Formula; Space group; Case; Theory; Remark; Volume [Å^3/atom]; experiment
ordered Sn0.25Si0.75C; Amm2; -; SevenNet-l3i5 (machine-learned potential); -; 11.8; -
Ni3Co2Si10; R-3m; +1.6% biaxial strain in the (0001) plane; DFT-PBEsol; -; 13.0; -
SnHfS2Se2; P3m1; +1% biaxial strain in the (0001) plane; optB88-vdW; -; 25.2; -
FeBiLaScO6; R3; -; DFT-r2SCAN; not the ground state; 12.9; -
rutile GeO2; P42/mnm; +1.5% biaxial strain in the (001) plane; PET-OMat-S (machine-learned potential); -; 10.0; unstrained GeO2 (P42/mnm): volume = 9.20 Å³/atom (diffraction)
BC8 Sn; -; +1% uniaxial strain along [001]; DFT-PBEsol; -; 31.5; unstrained Sn (I41/amd): volume = 27.05 Å³/atom (diffraction)
Zr2SrBaO6; P4/mmm; at 1.5 GPa; DFT-r2SCAN; -; 14.5; -
body-centered tetragonal In; -; -; r²SCAN+SOC; -; 26.2; volume = 25.49 Å³/atom (diffraction)
TaLuO4; P-4m2; at 10 GPa; DFT-PBE; -; 10.8; TaLuO4 (P2/c) at ambient pressure: volume = 11.92 Å³/atom (diffraction)
CuAu-ordered GaSb0.5As0.5; -; at 4 GPa; AM05; -; 24.7; -
TiHfSr3O7; I4mm; +1.5% uniaxial strain along [001]; DFT-PBEsol; -; 13.8; -
Sn3ZrS3Se5; Pm; -; PET-OMat-S+D3(BJ) (machine-learned potential); -; 24.4; -
MoWRe2Te8; Pm; -; PBE+D3(BJ); -; 24.3; -
Ni3Pt2Co3; P-4m2; -0.8% biaxial strain in the (001) plane; DFT (LDA); -; 11.3; -
ordered W0.375Mo0.625N; P-3m1; at 3 GPa; CHGNet 0.3.0 (machine-learned potential); -; 10.2; -
CuLuPI; P3m1; -; DFT-PBEsol; -; 25.0; -